- S on Se's site in free-standing monolayer PdSe2 (pentagonal): rev-vdW-DF2 (remark: a lower bound, as the guest's own compounds aren't counted; not checked against measurements) formation energy when neutral (Se-rich, with S from α-S) -0.05 eV, formation energy when neutral (Pd-rich, with S from α-S) -0.24 eV
- monoclinic hafnium(IV) oxide, Zr_Hf-V_O, charge state +2, at the O site coordinated by 3 Hf at 2.04–2.14 Å: r2SCAN Bader charge of O (one atom 2.0 Å from the defect's centre) -1.32 e, Bader charge of O (one atom 2.1 Å from the defect's centre) -1.30 e, Bader charge of O (one atom 2.3 Å from the defect's centre) -1.35 e, Bader charge of O (one atom 2.4 Å from the defect's centre) -1.36 e, Bader charge of Hf (one atom 2.8 Å from the defect's centre) 2.61 e, Bader charge of O (one atom 2.9 Å from the defect's centre) -1.31 e
- reaction NiHI(g) + e⁻ → NiI⁻(g) + H(g): ωB97M-V//ωB97X-D3(BJ) (remark: not checked against measurements; a ground state's spin is unsure) thermochemical threshold energy at 0 K 0.76 eV
- substitutional H on an O site in amorphous indium gallium oxide (In/Ga = 1/2), H bound to a pair of Ga atoms at distances of 1.67 and 1.69 Å, q = +1, no O closer to H than the one at 2.50 Å: r2SCAN (remark: a learned potential made the glass; this method's wavenumbers just missed their lab check) highest harmonic wavenumber of H 1793 cm-1, Bader charge of H -0.46 e
- aqueous-phase scission of the indium–oxygen bond in In(OH)F(H2O)-OIn(OH)2(H2O) (a molecular model for In2O3) by the HF2⁻ ion, 3 additional explicit water molecules, 1 M etchant, pathway in which the metal first binds the incoming group: LC-ωPBE-D3(BJ)/SMD//B3LYP-D4 (remark: this method missed its lab check; includes the metal's uptake of water; the metal may hold too few waters; forms with a further bridge, which can be much lower, were left out) Gibbs energy of the reactant complex relative to the separated reactants (25 °C) -63.9 kJ/mol, Gibbs energy of the first transition state relative to the separated reactants (In-F forms and In-O breaks, 25 °C) -22.0 kJ/mol, Gibbs energy of the intermediate relative to the separated reactants (with the bond whole and a new group other than water on the metal, 25 °C) -77.8 kJ/mol, Gibbs energy of the product complex relative to the separated reactants (25 °C) -38.6 kJ/mol
- hydroxylated m-ZrO2(-111), bridging OH coverage 4.5 nm⁻², reaction [C4H8O]H* + MoO2Cl2 → [C4H8O]MoO2Cl* + HCl at a full inhibitor layer of butanal (bound by butanal + H* → C4H9O*; 3.0 per nm²), 10 Pa gas pressure, 1.33 nm² cell: transition-state theory on HSE06-D3(BJ)//r²SCAN+rVV10 (remark: not checked against measurements; with estimated vibrations) log10 of the net rate per site in s⁻¹, ignoring competing reactions (250 °C) 4.2, log10 of the net rate per site in s⁻¹, ignoring competing reactions (400 °C) 4.2, log10 of the net rate per site in s⁻¹, ignoring competing reactions (550 °C) 4.1
- amorphous InGaZnO_x (In/Ga/Zn molar ratio 1/1/2), O atom (bonded to 1 In and 2 Ga; 3.34 Å from the defect) at an O vacancy holding one H (charge -1; as H on metal; the missing O was bonded to 1 In, 1 Ga and 2 Zn; nearest metals Zn at 1.9 Å, Zn at 1.9 Å, In at 2.5 Å, Ga at 2.9 Å and In at 3.4 Å): r2SCAN (remark: such values missed their lab check; a learned potential made the glass; it may ionize in a larger cell; metals trap two of the electrons, and in HSE06 such forms are almost never as stable as charge +1; includes a lasting rearrangement of the glass) quadrupole coupling C_Q of ¹⁷O 4.33 MHz, field-gradient asymmetry η 0.79
- gaseous Mo(C4H6), name: (butadiene)molybdenum: ωB97X-D3(BJ) (remark: a ground state's spin is unsure) Hirshfeld charge on the Mo atom 0.48 e, Hirshfeld charge on the butadiene ligand -0.49 e, Hirshfeld spin population on the Mo atom 1.94, Hirshfeld spin population on the butadiene ligand 0.06
- amorphous SiO2 with 4.1 OH groups/nm², N atom (in C4H12N, which has no bond to the surface; bonded to 2 H and 2 C; donating 2 H bonds to O) of reacted HNEt2 (turned into C4H12N (with H from the slab, with no bond to the surface)), surface concentration Γ = 0.69 nm⁻²: r²SCAN+rVV10 (remark: one small patch, and a learned potential made the glass; the surface is metastable, as it has a lower form; other products may be lower) shortest bond length N-H 1.03 Å, longest bond length N-H 1.08 Å, shortest bond length N-C 1.48 Å, longest bond length N-C 1.49 Å, shortest hydrogen-bond length from H to its acceptor (donated to O) 1.54 Å, height above the adsorbate-free surface's top heavy atom 0.3 Å
- B20 cobalt monosilicide [P2_13]: r²SCAN+rVV10//rev-vdW-DF2 energy of formation -0.51 eV per atom [measured: formation enthalpy = -94.59 kJ/mol, or -0.4902 eV/atom (298 K, Knudsen effusion mass spectrometry)]
- reaction Ti(CH2)(CH3)Cp2* → Ti(CH3)Cp2* + CH2* on Si-terminated C54-TiSi2(111): RPBE//rev-vdW-DF2 (remark: this method puts whole depositions too far uphill) reaction energy (each species adsorbed separately) 0.18 eV
- gas-phase reaction Si(OtBu)4 → Si(OH)(OtBu)3 + Me2C=CH2: r²SCAN-D4//PBE0-D3(BJ) (remark: not checked against measurements) reaction enthalpy at 298 K 67.4 kJ/mol
- CH2NH2* → CH2* + NH2* on Rh(111): harmonic transition-state theory on optB88-vdW//rev-vdW-DF2 (remark: the same calculation in rev-vdW-DF2 missed its lab check on barriers) log10 of the forward rate constant in s⁻¹ (200 °C) -1.6, log10 of the forward rate constant in s⁻¹ (300 °C) 1.0, log10 of the forward rate constant in s⁻¹ (400 °C) 2.9, log10 of the backward rate constant in s⁻¹ (300 °C, per site at unit coverages) 1.0
- free-standing wurtzite (P6_3mc) ZnO(11-20) slab with 10 cation layers, 29 Å² surface cell, 2 H2O added to each of the top and bottom faces: r²SCAN+rVV10 (remark: not checked against measurements; sensitive to the arrangement of H) change from the bulk in the spacing between cation layers 1 and 2 (counted from the face with the higher vacuum level) 3.9 %, change from the bulk in the spacing between cation layers 2 and 3 (counted from the face with the higher vacuum level) -1.3 %, change from the bulk in the spacing between cation layers 3 and 4 (counted from the face with the higher vacuum level) 0.6 %, change from the bulk in the spacing between cation layers 4 and 5 (counted from the face with the higher vacuum level) -0.3 %, change from the bulk in the spacing between cation layers 5 and 6 (counted from the face with the higher vacuum level) 0.2 %, change from the bulk in the spacing between cation layers 6 and 7 (counted from the face with the higher vacuum level) -0.4 %
- SiH2Br adsorbed on Si-terminated hexagonal MoSi2(10-11): r²SCAN+rVV10//rev-vdW-DF2 (remark: the same calculation in rev-vdW-DF2 missed its lab check; some starts fell apart, so it may be short-lived) formation energy (against SiH4(g), HBr(g) and H2(g)) -1.57 eV
- substitutional N at a lattice site 0.7 Å below the stepped Mo(321) surface, N displaced from the lattice site after relaxation: RPBE on rescaled rev-vdW-DF2 geometries (remark: the same calculation in rev-vdW-DF2 missed its lab check on pure metals; metastable, as the impurity lies lower away from the site) substitution energy (N taken from gaseous NH3 minus 3/2 H2, Mo returned to solid Mo) 0.79 eV, segregation energy (from the like site 4.0 Å deep, negative if this site is favored) -1.92 eV
- gaseous WF(NH2), name: amidofluorotungsten: ωB97M-V//ωB97X-D3(BJ) (remark: a ground state's spin is unsure) change in the cation's energy on relaxing from the neutral's geometry -0.17 eV, change in the anion's energy on relaxing from the neutral's geometry -0.64 eV
- interstitial O near the interface of amorphous HfO2 on amorphous InGaZn4O7, 1.9 Å into the amorphous HfO2 from interface 1, bonded to 2 Hf + 1 O at charge +2, bonded to 4 Hf at charge -2: HISS (remark: one site in one model; shallow levels aren't counted) stable charge with the Fermi level at the VBM of amorphous InGaZn4O7 2 e, stable charge with the Fermi level at the CBM of amorphous InGaZn4O7 -2 e
- amorphous InGaZnO_x (In/Ga/Zn molar ratio 2/2/1), O atom (bonded to 2 In and 1 Zn; 3.55 Å from the defect) at interstitial H (charge +1; as a hydroxyl; nearest metals Zn at 2.5 Å, Zn at 2.6 Å, Ga at 2.7 Å, In at 2.7 Å and In at 2.9 Å): HSE06 on r²SCAN geometries (remark: such values missed their lab check; a learned potential made the glass) quadrupole coupling C_Q of ¹⁷O 5.15 MHz
- gas-phase ion-pair formation e⁻ + AsH2(OtBu) → AsH(OtBu)⁺ + H⁻ + e⁻: r²SCAN-D4//ωB97X-D3(BJ) (remark: not checked against measurements) thermochemical threshold energy at 0 K 9.69 eV
- gas-phase dissociative electron attachment e⁻ + Sc(OMe) → Sc + OCH3⁻: PBE0-D3(BJ)//ωB97X-D3(BJ) (remark: not checked against measurements) thermochemical threshold energy at 0 K 3.00 eV
- dissociation of adsorbed CH3CH2CO into adsorbed CH3CHCO and H on Co(0001): rev-vdW-DF2 (remark: not checked against measurements) reaction energy (each species adsorbed separately) 0.06 eV
- hydrogen-covered silicon (001)-2×1 surface containing nonrebonded SB steps, reaction SiHCl3(g) + H* → SiHCl2* + HCl(g) (exchange with a surface group; the two bonds swap partners) at a surface Si atom at a step's edge, cell cross-section 4.73 nm² parallel to the surface: RPBE//r²SCAN+rVV10 (remark: not checked against measurements) activation barrier (from the adsorbed state) 2.80 eV, transition-state energy (relative to the separated reactants) 3.03 eV, reverse barrier (from the adsorbed products) 1.59 eV, overall barrier (largest rise from any state to a later one, desorption included) 3.03 eV
- the gas-phase abstraction SiHCl3 + SiH3 → SiHCl2 + SiH3Cl: r²SCAN-D4//ωB97X-D3(BJ) (remark: the same calculation in ωB97M-V missed its lab check on activation energies) activation enthalpy at 298 K (from separated reactants, doublet path) 64.5 kJ/mol